r2SCAN meta-GGA predicts that GeSnZr in No. 63 has a bulk modulus B_0 of 104 GPa.

r2SCAN meta-GGA predicts that In2(CN2)3 in R-3c has a magnetic moment per atom of 0.00 μB per atom.

r2SCAN+U+rVV10 predicts that CaCoF6 in No. 148 has a modulus of rigidity (G) of 19 GPa and a Young modulus of 47 GPa.

G₀W₀@r2SCAN predicts that Ga2InTe3 in No. 12 has an onset of fast impact ionization (II) by conduction electrons in one-shot GW of 4.65 eV, a calculated G₀W₀ QP energy gap taken as input to the ionization rates of 1.80 eV, a G0W0 onset energy for rapid impact ionization by hot holes of 4.1 eV and a G0W0 electron lifetime at 15 eV above the CBM of 0.49 fs.

r2SCAN with independent particles and HSE06's gap, at 589 nm predicts that MgZn4Te5 in P3m1 (gap: HSE06, wavelength: 589, thickness: 500) has a sub-direct-gap refractive index n(589 nm) of 2.887 and an optical birefringence at λ = 589 nm (provided ħω is below the direct bandgap) of 0.026.

r2SCAN's bands fitted to HSE06's (with spin-orbit coupling) predicts that I3IrTe6 in No. 167 (temperature: 600, bands: hse06, carriers: holes, doping: 19) has a band-gap energy of the bands employed, from HSE06 with spin-orbit coupling (SOC) of 1.05 eV.

ensemble Monte Carlo (on r2SCAN's valleys corrected by HSE06, with an input set by hand) predicts that As2Ca2Cd in No. 36 (bands: hse06, direction: fastest, kelvin: 300, field: 100, length: 50, height: 0.56) (remark: with an input chosen by hand) has a maximum electron drift velocity of 1.29 10⁷ cm/s, a field strength at which the electron drift velocity rises to 90% of its maximum of 25 kV/cm, a field E_p at the maximum of the electron velocity-field characteristic of 35 kV/cm, a drop in electron drift velocity from its peak to its value at twice the peak field of 24 %, an electron drift velocity at 100 kV/cm of 0.82 10⁷ cm/s and an average energy per electron in an electric field of 100 kV/cm of 0.643 eV.

r2SCAN+rVV10 predicts that TiVSnC in P63mc has a modulus of rigidity (G) of 93 GPa and a Young modulus of 231 GPa.

HSEsol predicts that CsEr2Ag3Te5 in Cmcm (remark: 4f moments left out) has a magnetic moment per atom of 0.00 μB per atom.

HSE06 hybrid DFT predicts that Mg2O3V in No. 164 has a calculated bandgap energy of 3.26 eV.

r2SCAN+rVV10 predicts that AgNb2Te4 in No. 12 has a D_calc of 7.60 g cm⁻³, an energy above the convex hull of competing phases of 33 meV/atom, a cohesive energy (E_coh) of 4.25 eV per atom and a density of states at the Fermi energy of 0.55 per eV per atom.

r2SCAN meta-GGA predicts that Cu6ScSi2 in No. 164 has a bulk modulus B_0 of 135 GPa.

r2SCAN meta-GGA predicts that platinum digermanide (PtGe2) in No. 225 has a bulk modulus B_0 of 130 GPa.

derived from AMSET without the carriers' screening of phonons (r2SCAN's bands fitted to HSE06's, with spin-orbit coupling), and from the phonons' Boltzmann equation (r2SCAN) predicts that STeZn2 in No. 122 (temperature: 600, bands: hse06, carriers: holes, doping: 19) has a maximum p-type thermoelectric figure of merit at 600 K (κ_L scaled from 300 K) of 0.082.

r2SCAN meta-GGA predicts that Bi12O20Sb in No. 197 has a ΔR between polarizations at 633 nm of 0 points, a ⟨ε_2^inter⟩ (λ = 800–2500 nm) of 1.3, a spectrally averaged (700–1350 nm) volume-normalised absorption of a small nanosphere in water of 3.72 μm² per μm³ and a spectrally averaged (400–700 nm) volume-normalised absorption of a small nanosphere in water of 0.9 μm² per μm³.

r2SCAN+U predicts that Ba8Fe8O21 in P1 has a bulk modulus B_0 of 102 GPa.

r2SCAN meta-GGA predicts that RbAu3Sn4 in P4/mmm has a modulus of rigidity (G) of 15 GPa and a Young modulus of 41 GPa.

r2SCAN's bands fitted to HSE06's (with spin-orbit coupling) gives CdGaSbTe in No. 160 a band-gap energy of the bands employed, from HSE06 with spin-orbit coupling (SOC) of 0.59 eV.

r2SCAN+rVV10 gives AgCsNpS3 in No. 63 a volume of 27.0 A^3/atom. When AgCsNpS3 (Cmcm) is measured, the volume is 26.86 Å³/atom (100 K, diffraction).

r2SCAN meta-GGA gives AsBiPd5 in No. 123 a D_calc of 11.35 g cm⁻³, an energy above the convex hull of competing phases of 2 meV/atom, a cohesive energy (E_coh) of 3.99 eV per atom and a density of states at the Fermi energy of 0.65 per eV per atom.

r2SCAN+rVV10 gives the (0 6 1) surface of CaF4Ra in No. 36 an E_surf of 0.68 J m⁻².

r2SCAN meta-GGA predicts that the (1 0 1) surface of Ge3Ta5 in No. 140 has a work function φ of 3.81 eV.

r2SCAN meta-GGA gives the (1 0 3) surface of N2WY in No. 62 an E_surf of 1.91 J m⁻².

r2SCAN+U gives Cu2MoO5 in C2/m a highest Γ-point phonon frequency without LO–TO splitting of 948 cm-1, a fraction of the total IR intensity in the strongest line of 22 %, an IR intensity of the strongest mode of 1209 km/mol per formula unit and a summed intensity of all IR-active modes per unit volume of 51.00 km/mol per Å³.

r2SCAN+rVV10 with the gap of HSE06, with independent particles gives GST124 (GeSb2Te4) in No. 160 an imaginary refractive index k of the film at 193 nm of 1.59 and a n_film(193 nm) of 1.24.

r2SCAN meta-GGA predicts that the (10-10) surface of hexagonal lithium peroxide has an E_surf of 0.71 J m⁻².

r2SCAN meta-GGA gives Fe4Ni in No. 166 a bulk modulus B_0 of 180 GPa. When Fe0.8Ni0.2 (alloy, ε (hcp), P63/mmc) is measured, the bulk modulus is 171.8 GPa (high-pressure phase, extrapolated to zero pressure, diamond-anvil XRD).

G₀W₀@r2SCAN gives ZrCoGe2 in Cmcm (start: r²SCAN) a G0W0 quasiparticle lifetime of electrons 2 eV above the Fermi level of 8.52 fs, an electron λ_inel (2 eV, G₀W₀) of 2.7 nm, an inelastic lifetime τ of 2 eV holes in the G0W0 approximation of 5.3 fs, a G0W0 hole inelastic mean free path at 2 eV of 0.9 nm and an electron λ_inel (5 eV, G₀W₀) of 0.9 nm.

r2SCAN meta-GGA predicts that yttrium platinum antimonide (YPtSb) in No. 216 has a volume of 23.8 A^3/atom. Measurements on it find a volume of 23.05 Å³/atom (diffraction).

r2SCAN meta-GGA gives the (1 1 0) surface of La2O7Pt2 in No. 227 (remark: may be polar) an E_surf of 1.43 J m⁻².

r2SCAN meta-GGA gives Pr2NdSi2 in P4/mbm a width of the hyperbolic energy window of 0.00 eV, a CIELAB chroma of 4, a lightness in CIE L*a*b* colour space of 73, an a* (redness/greenness) of 2, a CIELAB b* of 3 and a minimum plasma frequency over polarization directions of 2.33 eV.

r2SCAN+D4 gives BiSc3Te2 in No. 166 a bulk modulus B_0 of 67 GPa.